| Crystal | Symmetry | Case | Method | Remark | Result | measured |
|---|---|---|---|---|---|---|
| B2 ZrRu | Pm-3m | - | GGA-PBE | - | average volume per atom 17 Å³ per atom | volume = 17.16 Å³/atom (diffraction) |
| half-Heusler LuPdSb | - | - | LAK | - | hole eff. mass (directional harmonic avg.) 0.122 m_e | - |
| SrGaSiH | P3m1 | +3.6% biaxial strain in the (0001) plane | GGA-PBEsol | - | Hill-averaged shear modulus GH 39.99 GPa; VRH Young's modulus 91.41 GPa; second-order elastic constant C11 119.5 GPa; second-order elastic constant C12 18.49 GPa; second-order elastic constant C13 19.22 GPa; second-order elastic constant C33 55.02 GPa | - |
| SnGe | F-43m | +3% biaxial strain in the (001) plane | PET-OMAD-S (machine-learned potential) | - | average volume per atom 29 Å³ per atom | - |
| KSnP | P63mc, No. 186 | - | PET-OMAD-S (machine-learned potential) | - | second-order elastic constant C44 16.68 GPa; isotropic Poisson ratio (VRH) 0.256; polycrystalline longitudinal sound velocity 3.821 km s⁻¹; vt (polycrystal) 2.187 km s⁻¹; θD^el 236.2 K | - |
| Sb2Al2P3As | P3m1 | - | GGA-PBEsol | - | density ρ 3.868 g/cm³; avg. NN distance rNN 2.480 Å; cell length a 3.887 Å; lattice parameter c 15.27 Å; average nearest-neighbor distance at the 4-coordinate Sb site 2.727 Å | - |
| TiMoN | P3m1, No. 156 | - | PET-OMat-S (machine-learned potential) | - | bulk modulus K 224 GPa | - |
| niobium gallium carbide MAX phase | P63/mmc, No. 194 | - | GGA-PBEsol | - | cell length a 3.118 Å; lattice parameter c 13.47 Å; density ρ 7.837 g/cm³; avg. NN distance rNN 2.329 Å | a = 3.13, c = 13.56 Å, density = 7.73 g/cm³ |
| TaRuN | P4/nmm, No. 129 | - | DFT-LDA | - | average volume per atom 12 Å³ per atom | - |
| ordered Sc0.5Al0.5N | P-4m2, No. 115 | - | GW (G0W0 from PBE) | - | calculated smallest direct gap 4.158 eV | - |
| ZnCu | P63/mmc | - | PET-MAD-S 1.6 (machine-learned potential) | - | bulk modulus K 115 GPa | ZnCu (Pm-3m): bulk modulus = 116.2 GPa (298 K, adiabatic) |
| rock-salt CaSe | Fm-3m | +2.25% uniaxial strain along [001] | optB88-vdW | - | calculated energy band gap 2.1 eV | unstrained CaSe (Fm-3m): band gap = 3.85 eV |
| AlB2-type magnesium diboride | - | -1.6% uniaxial strain along [0001] | GGA-PBEsol | - | average volume per atom 9 Å³ per atom | unstrained MgB2 (P6/mmm): volume = 9.68 Å³/atom (diffraction) |
| alpha-hafnium metal | - | at 3 GPa | GGA-PBEsol | - | volume strain εV -2.468 % | - |
| half-Heusler titanium cobalt antimonide | - | at 8 GPa | r²SCAN | - | average volume per atom 16 Å³ per atom | - |
| Ti2NbCN2 | P3m1, No. 156 | - | PET-OMAD-S (machine-learned potential) | - | second-order elastic constant C44 192.2 GPa; isotropic Poisson ratio (VRH) 0.246; polycrystalline longitudinal sound velocity 8.656 km s⁻¹; vt (polycrystal) 5.025 km s⁻¹; θD^el 773.0 K | - |
| silicon(IV) selenide | P3221, No. 154 | - | GGA-PBEsol | - | conduction-band effective mass 0.42 m_e | - |
| Hf2Pd | I4/mmm, No. 139 | -1% biaxial strain in the (001) plane | SevenNet-0 (machine-learned potential) | - | E_strain 1.476 meV/atom; mean biaxial stress (tension positive) -1.185 GPa | - |
| B27-titanium monoboride | - | - | GGA-PBEsol | without LO-TO splitting | ω_max(Γ) 787 cm⁻¹ | - |
| AgAl | P63/mmc | - | PET-OMat-S (machine-learned potential) | - | average volume per atom 17 Å³ per atom | AgAl (R-3m): volume = 17.18 Å³/atom (diffraction) |
| MgGa2GeN4 | I-4, No. 82 | - | PET-OMAD-S (machine-learned potential) | without LO-TO splitting | ω_max(Γ) 682 cm⁻¹ | - |
| dilithium oxide | Fm-3m, No. 225 | - | GGA-PBEsol | - | κl,avg (300 K) 21.24 W m⁻¹ K⁻¹; isotopically pure lattice thermal conductivity κ_pure at 300 K, averaged over x, y and z 21.96 W m⁻¹ K⁻¹ | - |
| InSc2N3 | P3m1 | - | HSE | - | calculated smallest direct gap 2.740 eV | - |
| chalcopyrite lithium aluminum ditelluride | - | - | GGA-PBEsol | - | hole eff. mass (directional harmonic avg.) 0.413 m_e; Hill-averaged shear modulus GH 12.31 GPa; VRH Young's modulus 32.46 GPa; second-order elastic constant C11 41.40 GPa; second-order elastic constant C12 20.27 GPa; second-order elastic constant C13 26.38 GPa | - |